Calculated properties

Formula & Space group & System & experiment & Method & Average volume per atom [Å³ per atom] \\
\hline
GeSi10C5 & P3m1 & - & - & GFN1-xTB (tight binding) & 16 \\
Ti$_{2}$Pt$_{3}$Ni$_{3}$ & Pmmm & +1% [010] uniaxial strain & - & PET-OMat-S (machine-learned potential) & 14 \\
orthorhombic GeSe & - & +0.75% [010] uniaxial strain & unstrained GeSe (Pnma): volume = 22.91 Å³/atom (diffraction) & r2SCAN+rVV10 & 24 \\
RbPbCl$_{3}$ & R-3 & -0.8% (11-20) biaxial strain & - & r²SCAN & 36 \\
ordered ZnTe$_{0.75}$S$_{0.25}$ & Amm2 & - & - & HSE06 & 28 \\
Ce$_{2}$GeCl$_{2}$ & P-3m1 & under 8 GPa pressure & - & rev-vdW-DF2 & 24 \\
Mg$_{3}$YLu$_{2}$Co$_{2}$Au & Amm2 & - & - & r²SCAN & 20 \\
AuAlS$_{2}$ & I-42d & - & - & vdW-DF3-opt1 & 21 \\